Simulation summary

* WCu in R-3m, rhombohedral, -2.25% biaxial (0001) strain at constant perpendicular cell length: EAM (force field) energy relative to the unstrained cell 18.14 meV/atom, mean in-plane stress, positive in tension -8.806 GPa
* Ba2ZrTiO6 in P4mm, tetragonal, -3% biaxial strain parallel to (110): rev-vdW-DF2 theoretical band gap 2.4 eV [measured: unstrained Ba2ZrTiO6 (alloy, Pm-3m): band gap 3.3 eV (diffuse reflectance)]
* Tl2SbBi in P-4m2, tetragonal: SevenNet-l3i5 (machine-learned potential) (remark: without LO-TO splitting) highest zone-center phonon frequency 109 cm⁻¹
* Bi2RuFeO6 in R3: SevenNet-l3i5 (machine-learned potential) elastic constant C44 42.44 GPa
* Ga3Al2N5 in R3m, +1.5% biaxial strain in the (0001) plane: BLYP+D3(BJ) mean electron effective mass 0.22 electron masses
* CuBr in P63mc, hexagonal: GFN1-xTB (tight binding) energy relative to the Pa-3 structure -72.09 meV/atom
* PtCu4 in Immm, orthorhombic: WC theoretical band gap 0.0 eV
* Sn2GeSi in P-4m2, tetragonal: r²SCAN+rVV10 (remark: without LO-TO splitting) highest zone-center phonon frequency 347 cm⁻¹